{"compound": "TiO2(B)", "space_group": "C2/m", "system": "(001) surface, 18.8 Å film", "expt.": "TiO2 (phase not stated): electron affinity 4.1 eV", "method": "PBEsol", "electron affinity [eV]": 4.44}
{"compound": "BiSbI6", "space_group": "R3", "system": "sheet, 3 layers", "method": "r²SCAN+rVV10", "electron affinity [eV]": 3.91}
{"compound": "CaZrS3", "space_group": "Pnma", "system": "(010) surface, 3.7 Å film", "method": "r²SCAN+D3(BJ)", "electron affinity [eV]": 3.93}
{"compound": "PbSbS2Br", "space_group": "C2/m", "system": "(100) facet, 13.7 Å film", "method": "r2SCAN", "electron affinity [eV]": 4.33}
{"compound": "zinc-blende SnC", "space_group": "F-43m", "system": "(110) surface, 8.9 Å film, hydrogen-capped", "method": "WC", "electron affinity [eV]": 2.70}
{"compound": "GeBi2S2Te2", "space_group": "R3m", "system": "sheet, 1 layer", "method": "r²SCAN+rVV10", "remark": "doubtful", "electron affinity [eV]": 5.19}
{"compound": "β-InSe", "space_group": "P63/mmc", "system": "2D slab, 1 layer", "expt.": "InSe (layered, R3m): electron affinity 4.45 eV (few layers)", "method": "HSE06@PBE", "electron affinity [eV]": 4.15}
{"compound": "SiP", "system": "2D slab", "method": "HSE06@PBE", "electron affinity [eV]": 3.54}